Computed values

tetragonal SiSe2 (space group I-42d)
functional: QSGW
computed bandgap energy: 4.08 eV
expt.: SiSe2 (phase not stated): band gap = 2.4 eV

rhombohedral LiAg3TiSeS3 (space group R3m)
functional: PBEsol+U
computed bandgap energy: 1.37 eV

tetragonal ScAl2N3 (space group I-4m2), uniaxial strain ∥ [100]: -1.5%
functional: HSE06
computed bandgap energy: 3.56 eV

tetragonal WRh (space group P4/mmm)
functional: vdW-DF2
computed bandgap energy: 0.00 eV
expt.: WRh (phase not stated): band gap = 0 eV (a metal, no gap)

orthorhombic CuPbSeTe (space group Pmc21), in the unit cell of SnPbSeTe
functional: HSE06
computed bandgap energy: 0.00 eV

rocksalt ZnO, uniaxial strain ∥ [111]: -1%
functional: HSE06
computed bandgap energy: 2.75 eV
expt.: unstrained ZnO (P63mc): band gap = 3.4 eV

Sr3SeTe2 (space group P-3m1)
functional: TASK
computed bandgap energy: 3.19 eV

MgGa2SiN4 (space group I-42m)
functional: r2SCAN
computed bandgap energy: 3.31 eV

trigonal PbZnSeTe (space group P3m1), in the unit cell of CdZnSeTe
functional: r2SCAN
computed bandgap energy: 0.39 eV

tetragonal ordered Cs0.5Rb1.5Te (space group P-4m2)
functional: HSEsol
computed bandgap energy: 2.53 eV

monoclinic TeCl3 (space group Cm), under an applied pressure of 4 GPa
functional: r2SCAN+D3(BJ)
computed bandgap energy: 2.95 eV

tetragonal BaSr2MgAg2 (space group I4mm)
functional: r2SCAN+SOC
computed bandgap energy: 0.00 eV

cubic AlP, under biaxial strain of -1% in the (110) plane
functional: PBEsol
computed bandgap energy: 1.32 eV
expt.: unstrained AlP (zincblende, F-43m): band gap = 2.45 eV (298 K, indirect)

rhombohedral Sn5SSe3Te (space group R3m), ε = +1.5% along [0001], all other strain components zero
functional: HISS
remark: doubtful: a control may not isolate what it is meant to, or may not be quite as described
computed bandgap energy: 0.36 eV

tetragonal Pd2CuSn (space group P4/mmm)
functional: HSE06
computed bandgap energy: 0.00 eV

Al3P2As (space group P3m1), +0.75% uniaxial strain along [1-100]
functional: PBEsol
computed bandgap energy: 1.19 eV

trigonal Zr3W2AlC2 (space group P3m1)
functional: HSE06
computed bandgap energy: 0.00 eV

monoclinic Sr2TaNbO7 (space group Cm)
functional: DSH+SOC
computed bandgap energy: 7.78 eV

tetragonal VAl2F4 (space group I4/mmm)
functional: HSE06
computed bandgap energy: 0.00 eV

hexagonal NbSnS2Se2 (space group P-6m2)
functional: LDA+SOC
computed bandgap energy: 0.00 eV

monoclinic BaNbP2O8 (space group C2/m), uniaxial strain ∥ [100]: +2.25%
functional: r2SCAN
remark: doubtful: a missing or small moment may come from starting with too little spin, or none
computed bandgap energy: 0.00 eV

orthorhombic BaCaAg2Sn2 (space group Imm2)
functional: r2SCAN+SOC
computed bandgap energy: 0.00 eV

Ga2Al2Sb3As (space group Pmm2)
functional: r2SCAN+SOC
computed bandgap energy: 0.32 eV

ZrPtZn (space group P-62m)
functional: HSEsol
computed bandgap energy: 0.00 eV

rhombohedral Ba2AgP (space group R-3m)
functional: vdW-DF3-opt1
computed bandgap energy: 0.62 eV

KLa2NbO6 (space group C2/m)
functional: HSEsol
computed bandgap energy: 5.24 eV

orthorhombic ordered PbGe0.25Sn0.75 (space group Amm2), under biaxial strain of -2.4% in the (010) plane
functional: HSE06
computed bandgap energy: 0.00 eV

hexagonal MgHf2B6 (space group P6/mmm)
functional: r2SCAN+SOC
computed bandgap energy: 0.00 eV

monoclinic Ba2Sr2AsSbBr2 (space group P2/m)
functional: HSE06
computed bandgap energy: 1.58 eV

triclinic PdSe2Br2Cl4 (space group P-1), under an applied pressure of 2 GPa
functional: HSE06+D3
remark: doubtful: it relaxed to a cell whose proportions differ from the given one's by over 8%
computed bandgap energy: 2.44 eV

BaAu2Ga2 (space group I4/mmm)
functional: HSEsol
computed bandgap energy: 0.00 eV

Pb2Sb2STe4 (space group R3m)
functional: LDA
computed bandgap energy: 0.30 eV